## TaRu2Al [I-4m2]
PBEsol results
remark: without LO-TO splitting
highest phonon wavenumber at q = 0 (without LO–TO splitting): 321 cm⁻¹

## NaLaRuH6 [F-43m]
PBEsol results
remark: without LO-TO splitting
highest phonon wavenumber at q = 0 (without LO–TO splitting): 1802 cm⁻¹

## HgRh2O4 [Fd-3m, #227]
PET-MAD-S 1.6 (machine-learned potential) results
remark: without LO-TO splitting
highest phonon wavenumber at q = 0 (without LO–TO splitting): 572 cm⁻¹

## Ta4ZrNbW2Co4 [Amm2, #38], under biaxial strain of -0.75% in the (001) plane
PET-OMAD-S (machine-learned potential) results
remark: without LO-TO splitting
highest phonon wavenumber at q = 0 (without LO–TO splitting): 304 cm⁻¹

## Ga4AlN2As3 [R3m, #160]
PBEsol results
remark: without LO-TO splitting
highest phonon wavenumber at q = 0 (without LO–TO splitting): 677 cm⁻¹

## BaZrN2 [P4/nmm], at 4 GPa
r2SCAN results
remark: without LO-TO splitting
highest phonon wavenumber at q = 0 (without LO–TO splitting): 733 cm⁻¹

## CaInO2Cl [C2/m, #12]
HSE06 results
remark: without LO-TO splitting
highest phonon wavenumber at q = 0 (without LO–TO splitting): 592 cm⁻¹

## B35 FeGe, under biaxial strain of +3% in the (10-10) plane
HSE06 results
remark: without LO-TO splitting
highest phonon wavenumber at q = 0 (without LO–TO splitting): 305 cm⁻¹
measured: unstrained FeGe (cubic B20, P213): highest zone-centre phonon = 290 cm⁻¹ (single crystal, far-infrared reflectivity)

## Mg2Zn3S4Te [R3m], +1.5% biaxial strain in the (0001) plane
HSE06 results
remark: without LO-TO splitting
highest phonon wavenumber at q = 0 (without LO–TO splitting): 394 cm⁻¹

## Sr4GeTeI2 [P2/m, #10], uniaxially strained by -1.5% along [100]
PBEsol results
remark: without LO-TO splitting
highest phonon wavenumber at q = 0 (without LO–TO splitting): 163 cm⁻¹

## Y2SbTe [P4/mmm, #123], at the lattice parameters of In2SbTe
r2SCAN results
remark: without LO-TO splitting
highest phonon wavenumber at q = 0 (without LO–TO splitting): 188 cm⁻¹

## hcp Ag [P6_3/mmc, #194], under +6.75% shear between [0001] and [11-20]
LDA results
remark: without LO-TO splitting
highest phonon wavenumber at q = 0 (without LO–TO splitting): 188 cm⁻¹

## α-ThSi2-type LaGe2 [I4_1/amd, #141], uniaxial strain ∥ [001]: +1.5%, transverse dimensions constant
PBEsol results
remark: without LO-TO splitting
highest phonon wavenumber at q = 0 (without LO–TO splitting): 214 cm⁻¹

## hexagonal YSi2
SOGGA results
remark: without LO-TO splitting
highest phonon wavenumber at q = 0 (without LO–TO splitting): 429 cm⁻¹

## Ga2NP [P-4m2, #115]
PBEsol+D4 results
remark: without LO-TO splitting
highest phonon wavenumber at q = 0 (without LO–TO splitting): 545 cm⁻¹

## Ag4Al3 [Immm]
EAM (force field) results
remark: doubtful: it relaxed to a cell whose proportions differ from the given one's by over 8%; without LO-TO splitting
highest phonon wavenumber at q = 0 (without LO–TO splitting): 259 cm⁻¹

## W6RhNi [Pm-3, #200]
MACE-MPA-0 (machine-learned potential) results
remark: without LO-TO splitting
highest phonon wavenumber at q = 0 (without LO–TO splitting): 158 cm⁻¹

## NaAlTe2 [I-42d, #122], at the lattice parameters of AgAlTe2
PBEsol results
remark: without LO-TO splitting
highest phonon wavenumber at q = 0 (without LO–TO splitting): 355 cm⁻¹

## MgTi2Cr [P4/mmm, #123]
HISS results
remark: without LO-TO splitting
highest phonon wavenumber at q = 0 (without LO–TO splitting): 361 cm⁻¹

## Mg2SO [Cmmm, #65], under +5.4% shear between [010] and [100]
LDA results
remark: without LO-TO splitting
highest phonon wavenumber at q = 0 (without LO–TO splitting): 556 cm⁻¹

## MgSn3O4 [Amm2, #38]
rVV10 results
remark: without LO-TO splitting
highest phonon wavenumber at q = 0 (without LO–TO splitting): 545 cm⁻¹

## RbLiCdO2 [C2/m, #12], under biaxial strain of +1% in the (001) plane
PBEsol results
remark: without LO-TO splitting
highest phonon wavenumber at q = 0 (without LO–TO splitting): 489 cm⁻¹

## Y3ScO [Pm-3m]
HSE06 results
remark: without LO-TO splitting
highest phonon wavenumber at q = 0 (without LO–TO splitting): 296 cm⁻¹

## TiWMo2Si8 [P4/mmm]
HISS results
remark: without LO-TO splitting
highest phonon wavenumber at q = 0 (without LO–TO splitting): 454 cm⁻¹

## YNiSb [P6_3/mmc, #194], at the lattice parameters of YNiAs
PET-OMat-S (machine-learned potential) results
remark: without LO-TO splitting
highest phonon wavenumber at q = 0 (without LO–TO splitting): 326 cm⁻¹

## LaLiSTe [R-3m]
HSE12s results
remark: without LO-TO splitting
highest phonon wavenumber at q = 0 (without LO–TO splitting): 316 cm⁻¹

## HgPbCl6 [R-3, #148], at the lattice parameters of HgSnCl6
PBEsol results
remark: without LO-TO splitting
highest phonon wavenumber at q = 0 (without LO–TO splitting): 263 cm⁻¹

## Ti3WAu2 [P4/mmm, #123]
MACE-MPA-0 (machine-learned potential) results
remark: without LO-TO splitting
highest phonon wavenumber at q = 0 (without LO–TO splitting): 268 cm⁻¹

## NbNiCuAl [F-43m, #216]
MACE-MPA-0 (machine-learned potential) results
remark: without LO-TO splitting
highest phonon wavenumber at q = 0 (without LO–TO splitting): 279 cm⁻¹

## Sb2Se2Te [R-3m, #166], uniaxially strained by -1% along [11-20]
LDA results
remark: without LO-TO splitting
highest phonon wavenumber at q = 0 (without LO–TO splitting): 193 cm⁻¹

## rock-salt SrO [Fm-3m], -1.6% biaxial strain in the (001) plane
PBEsol results
remark: without LO-TO splitting
highest phonon wavenumber at q = 0 (without LO–TO splitting): 242 cm⁻¹
measured: unstrained SrO (Fm-3m): highest zone-centre phonon = 227 cm⁻¹ (infrared dielectric response)

## MgBeSn2As4 [I-4]
r2SCAN results
remark: without LO-TO splitting
highest phonon wavenumber at q = 0 (without LO–TO splitting): 479 cm⁻¹